Q: What does LDA give for PdFe2Pt4Ni5 [Pmm2]?
A: The mass density is 14.58 g/cm3, the ⟨dNN⟩ is 2.528 angstrom, the length of lattice vector a is 3.587 angstrom, the unit cell dimension b is 3.699 angstrom, the lattice parameter c is 11.09 angstrom and the ⟨d⟩ from the Pd site to its 12 NNs is 2.615 angstrom.

Q: What does PBEsol give for scandium orthoarsenate [I-4, tetragonal] (remark: doubtful)?
A: The mh* (harmonic average over directions) is 3.419 m₀.

When Si0.5Ge0.5 (diamond-type random alloy, Fd-3m) is measured, the highest zone-centre phonon is 490 cm⁻¹ (film, 300 K, Raman scattering).
Q: What does LDA give for wurtzite SiGe (-1% axial strain in the [1-100] direction) (remark: without LO-TO splitting)?
A: The top zone-centre optical mode is 417 cm^-1.

Task: estimate the PBE+D3(BJ) result for elemental phosphorus [Cmce, orthorhombic] ((010) in-plane biaxial strain of +2.4%).
Answer: electronic density of states near the Fermi level (within about 0.2 eV) 0.039 states/eV per atom, total energy per atom referenced to zero strain 9.839 meV/atom and mean biaxial stress (tension positive) 3.561 GPa

Task: estimate the PBEsol result for fluorite-type PtAl2 [Fm-3m].
Answer: lowest optical-branch frequency at the BZ center (negative for an imaginary mode) 239.0 cm^-1

Q: What does PBE give for Ga₂AlSbAs₂ [Imm2, orthorhombic]?
A: The mass density is 4.705 g/cm3, the ⟨dNN⟩ is 2.519 angstrom, the length of lattice vector a is 4.181 angstrom, the unit cell dimension b is 12.52 angstrom, the lattice parameter c is 5.906 angstrom and the ⟨d⟩ from the Sb site to its 4 NNs is 2.664 angstrom.

Task: estimate the PET-MAD-S 1.6 (machine-learned potential) result for InY₃Al₂N₆ [P3m1, trigonal] (remark: without LO-TO splitting).
Answer: top zone-centre optical mode 810 cm^-1

Q: What does PBE+D3(BJ) give for Si3GeSn2 [Imm2]?
A: The calculated Eg is 0.26 eV.

Task: estimate the MACE-MPA-0 (machine-learned potential) result for TaGe2Sb [R3m] (remark: doubtful: it relaxed to a cell whose proportions differ from the given one's by over 8%).
Answer: bulk modulus B0 57 GPa

Task: estimate the r²SCAN result for Ta₂MoReS₈ [Cm, monoclinic] (remark: doubtful).
Answer: electronic density of states near the Fermi level (within about 0.4 eV) 0.236 states/eV per atom

Q: What does PET-OMAD-S (machine-learned potential) give for ZrSiC₂ [P3m1, trigonal] (ordered, space group P3m1, 25% unlike pairs)?
A: The cell volume per atom is 13.2 Å³ per atom.

Q: What does LDA give for a nanosheet of dibismuth tritelluride?
A: The valence band maximum below the vacuum level is 5.51 eV.

Q: What does optB88-vdW give for zinc metal [Fmmm, orthorhombic] (remark: doubtful)?
A: The Fermi-surface average of vF is 15.04 10⁵ m/s.

Task: estimate the PBE result for Ga₃AlN₄ [P3m1, trigonal] (-1.5% axial strain in the [0001] direction).
Answer: total energy per atom referenced to zero strain 2.750 meV/atom and axial stress under uniaxial loading (tensile positive) -4.959 GPa

Task: estimate the LDA result for GaInN₂ [R-3m, rhombohedral].
Answer: lowest optical-branch frequency at the BZ center (negative for an imaginary mode) 129.2 cm^-1

Task: estimate the PBE result for Ta₆PtPd [P4/mmm, tetragonal].
Answer: electronic density of states near the Fermi level (within about 0.2 eV) 0.960 states/eV per atom

Task: estimate the SevenNet-l3i5 (machine-learned potential) result for Sn₂AlTaO₆ [P4/mmm, tetragonal].
Answer: E_form -2.13 eV/atom

Q: What does MACE-MPA-0 (machine-learned potential) give for YAg₃Si₂ [P6/mmm, hexagonal]?
A: The bulk modulus B0 is 90 GPa.

In the lab, LiSi (I41/a) shows a volume of 15.70 Å³/atom (293 K, diffraction).
Q: What does PET-OMat-S (machine-learned potential) give for lithium monosilicide [Immm, orthorhombic]?
A: The cell volume per atom is 19.1 Å³ per atom.

Q: What does AM05 give for Ni₄AgCuSn₂ [R-3m, rhombohedral]?
A: The electronic density of states near the Fermi level (within about 0.2 eV) is 0.523 states/eV per atom.

Task: estimate the PBEsol0 result for PbSnTe₂ [R-3m, rhombohedral].
Answer: calculated Eg 1.22 eV

Task: estimate the PBEsol result for TiCu [P-6m2, hexagonal] (under biaxial strain of -2.4% in the (0001) plane, other dimensions fixed).
Answer: ⟨dNN⟩ 2.591 angstrom, shortest Cu–neighbor distance in the first coordination shell 2.591 angstrom and longest Cu–neighbour distance in the first coordination sphere 2.713 angstrom

Task: estimate the PBE result for PbCdSeTe [R3m, rhombohedral] (under an applied pressure of 2 GPa).
Answer: cell volume per atom 28.1 Å³ per atom

Task: estimate the r²SCAN result for Nb7Co6 [R-3m] (+1.5% biaxial strain in the (0001) plane).
Answer: electronic density of states near the Fermi level (within about 0.4 eV) 1.029 states/eV per atom

In the lab, WO3 (P4/ncc) shows a volume of 13.74 Å³/atom (diffraction).
Task: estimate the WC result for tetragonal WO3 [P4/ncc].
Answer: cell volume per atom 13.5 Å³ per atom

Task: estimate the PET-OMat-S (machine-learned potential) result for CoRu₃Si₈ [Pm-3m, cubic].
Answer: bulk modulus B0 153 GPa

Task: estimate the LDA result for Cs₂PbSnICl₅ [Pmmm, orthorhombic] (remark: doubtful: it includes the strain energy of another functional's geometry).
Answer: E_form -1.50 eV/atom

Task: estimate the CHGNet 0.3.0 (machine-learned potential) result for Na₂CrFeF₆ [C2/m, monoclinic] ((001) in-plane biaxial strain of -1%).
Answer: total energy per atom referenced to zero strain 0.576 meV/atom and mean biaxial stress (tension positive) -0.801 GPa

Task: estimate the PBE result for pyrochlore bismuth tin oxide (+1% axial strain in the [001] direction).
Answer: total energy per atom referenced to zero strain 0.818 meV/atom and axial stress under uniaxial loading (tensile positive) 1.938 GPa

Task: estimate the PBEsol result for InGaAlP₃ [P3m1, trigonal].
Answer: length of lattice vector a 3.956 angstrom, lattice parameter c 9.702 angstrom, mass density 3.845 g/cm3 and ⟨dNN⟩ 2.384 angstrom

Task: estimate the HSE06@PBE result for Al4SbPAs2 [Pm] (+0.75% uniaxial strain along [001]).
Answer: calculated Eg 1.20 eV

Q: What does MACE-MPA-0 (machine-learned potential) give for HfSnO₄ [Cmmm, orthorhombic] (-2% axial strain in the [010] direction)?
A: The total energy per atom referenced to zero strain is 5.701 meV/atom and the axial stress under uniaxial loading (tensile positive) is -7.298 GPa.